DFT results

When GaAlN2 (P3m1, no. 156) is calculated with HSE06@PBE, the calculated VBM–CBM gap is 4.1 eV. When Fe6AgNi (P-6m2, no. 187) is calculated with PBEsol, the formation energy per atom is 0.3 eV per atom. We ran MS2 on BiSbSeTe2 (R3m) (remark: doubtful: it includes the strain energy of another functional's geometry) and found that its formation energy per atom is -0.2 eV per atom. When Mn2Fe3 (Fmmm) (-2.4% biaxial strain in the (001) plane) is calculated with PBEsol, the atomic volume is 10 Å³/atom. When Sc4Te3 (R-3m, no. 166) is calculated with PBE, the DOS within ~0.2 eV of EF is 0.797 states/eV per atom. When TiVO4 (P21/c, no. 14) (-1% (001) biaxial strain) is calculated with TPSS, the DOS within ~0.4 eV of EF is 0.339 states/eV per atom, the spin polarisation near the Fermi level is 97.10 % and the maximum local spin moment is 0.958 Bohr magnetons. When h-magnesia ((11-20) plane strained biaxially by -2.4%, remaining dimensions unchanged) is calculated with PBE, the E_strained − E_unstrained is 12.88 meV/atom and the average in-plane stress (tensile positive) is -7.637 GPa. In experiments on PbO (P4/nmm), the volume is 19.68 Å³/atom (77 K, diffraction). We ran LDA on alpha-lead monoxide (P4/nmm, no. 129) and found that its atomic volume is 19 Å³/atom. We ran AM05 on Ti2SiO6 (C2) (-3% uniaxial strain along [001]) (remark: doubtful) and found that its electron effective mass m* is 1.52 m0. We ran HSE06 on TiSn3O8 (Immm, no. 71) and found that its calculated minimum direct band gap is 3.389 eV. When In2AlP2As (P3m1, no. 156) (at a pressure of 3 GPa) is calculated with GFN1-xTB (tight binding), the atomic volume is 24 Å³/atom. We ran PBEsol on CaPbTi2O6 (Pmm2, no. 25) (-1.5% uniaxial deformation along [010]) and found that its atomic volume is 13 Å³/atom. We ran HSE03 on CuBiF4 (R-3m, no. 166) (at a pressure of 5 GPa) and found that its calculated minimum direct band gap is 2.413 eV. We ran PBE on Zn3SeTe2 (Cmc21) (+1.5% biaxial strain in the (001) plane) and found that its atomic volume is 28 Å³/atom. We ran PET-OMat-S (machine-learned potential) on Ge9Si (R3m, no. 160) (+0.75% shear, axes [1-100] and [0001]) and found that its E_strained − E_unstrained is 0.214 meV/atom and its shear stress σs is 0.334 GPa. We ran CHGNet 0.3.0 (machine-learned potential) on YSc2N3 (P-3m1, no. 164) (-2% (10-10) biaxial strain) and found that its E_strained − E_unstrained is 9.065 meV/atom and its average in-plane stress (tensile positive) is -5.970 GPa. We ran SevenNet-0 (machine-learned potential) on BiSH (P4/nmm) (remark: doubtful: it relaxed to a cell whose proportions differ from the given one's by over 8%) and found that its atomic volume is 17 Å³/atom. We ran optB88-vdW on CsKAgLaCl6 (F-43m) and found that its harmonic mean of the directional hole effective masses is 0.858 m0. When Mg2Cl3Br (P-6m2, no. 187) is calculated with GW (G₀W₀@PBE), the calculated VBM–CBM gap is 5.6 eV. In experiments on Ni (Fm-3m), the bulk modulus is 190 GPa (adiabatic). We ran PET-OMat-S (machine-learned potential) on Ni (Fm-3m) and found that its bulk modulus B0 is 207 GPa. When Pb2SnNb3O9 (P-3m1, no. 164) (-1% uniaxial deformation along [11-20]) is calculated with vdW-DF-cx, the DOS within ~0.4 eV of EF is 0.352 states/eV per atom. We ran GFN1-xTB (tight binding) on Ga3P2As (Imm2, no. 44) and found that its bulk modulus B0 is 65 GPa. When Mo3Ru3P2 (Pm, no. 6) is calculated with PET-MAD-S 1.6 (machine-learned potential), the G_VRH is 99.85 GPa, the E_Hill is 263.8 GPa, the ν_VRH is 0.321, the aggregate compressional wave velocity VP is 6.312 km s⁻¹, the polycrystalline transverse sound velocity is 3.241 km s⁻¹ and the elastic Debye temperature θD is 445.7 K. When HfGe2SiO8 (Pm, no. 6) is calculated with SevenNet-0 (machine-learned potential), the atomic volume is 10 Å³/atom.